DFT results

Within r2SCAN+D3(BJ), SnHf₂S₂Se₄ (space group #5) (remark: without LO-TO splitting) is found to have an ω_max(Γ) of 298 cm^-1.
Sr₄SeTe₃ (space group #65) was studied in PET-OMat-S (machine-learned potential), where its enthalpy of formation equals -1.81 eV per atom.
scandium indium aluminum nitride (ScIn₂AlN₄) (space group #160) ((0001) plane strained biaxially by +2%) was studied in PBEsol, where its unit-cell parameter a equals 3.222 Å, its unit-cell edge length c equals 30.58 Å, its volumetric mass density equals 6.478 g/cm3, its average nearest-neighbor distance equals 2.231 Å, its min. Sc–1NN distance equals 2.238 Å and its largest Sc–ligand distance in the first coordination shell equals 2.247 Å.
Ca2Hg2SiGe (space group P-6m2) was studied in HSE06, where its bulk modulus K equals 51 GPa.
potassium palladium chloride (K₂PdCl₄) (space group #123) was studied in r2SCAN (remark: without LO-TO splitting), where its ω_max(Γ) equals 323 cm^-1. When it is measured, the highest zone-centre phonon is 332 cm⁻¹ (powder, far-infrared spectrum).
Within HSE06, PbAlBHfSe₆ (space group #146) is found to have a volume per atom of 26.3 Å3/atom.
hcp Rh (space group #194) was studied in PET-OMAD-S (machine-learned potential), where its isotropic shear modulus μ (Hill approximation) equals 133.5 GPa, its Young's modulus (Voigt–Reuss–Hill average) equals 348.7 GPa, its elastic constant C11 equals 513.8 GPa, its elastic constant C12 equals 164.9 GPa, its elastic constant C13 equals 216.7 GPa and its elastic constant C33 equals 477.2 GPa. When Rh (Fm-3m) is measured, the shear modulus is 149.19 GPa (298 K, average of experimental values). When Rh (fcc, Fm-3m) is measured, the Young's modulus is 373 GPa.
Within PBEsol, MgGeTe₂ (space group #166) (remark: doubtful: the gap is so narrow that the bands may be inverted) is found to have a me* of 0.19 m_0.
InTeI (space group #2) was studied in rVV10, where its volume per atom equals 39.4 Å3/atom. Experiment gives InTeI (P21/c) a volume of 38.96 Å³/atom (diffraction).
Within HSE12, Ba₂HFCl₂ (space group #115) is found to have a min. optical phonon freq. at Γ (imag. as negative) of 80.66 cm^-1.
mercury telluride (HgTe) (space group #216) ((001) biaxial strain, ε∥ = +2.4%, ε⊥ = 0) was studied in PBEsol, where its total energy per atom referenced to zero strain equals 10.28 meV atom⁻¹ and its average in-plane stress (σxx + σyy)/2 (tensile > 0) equals 1.893 GPa.
the Ta-Zr-W compound Ta₃ZrW₂ (space group #123) (+3% axial strain in the [001] direction) was studied in PBEsol, where its density of states within about 0.2 eV of the Fermi energy equals 0.964 states/eV per atom, its total energy per atom referenced to zero strain equals 9.582 meV atom⁻¹ and its uniaxial stress σ (positive in tension) equals 5.770 GPa.
ScGaAlN3 (space group P3m1) (-0.75% biaxial strain in the (0001) plane) was studied in vdW-DF-C09, where its calculated electronic band gap equals 1.34 eV.
barium magnesium platinum oxide (BaMgPt₂O₆) (space group #38) was studied in r2SCAN, where its static k value equals 16.4.
Within r2SCAN-L, the Ti-Nb-Al compound TiNbAl₆ (space group #65) is found to have an enthalpy of formation of -0.44 eV per atom.
Within r2SCAN, Mg₂ZnCd₃Se₄Te₂ (space group #1) is found to have a calculated electronic band gap of 1.64 eV.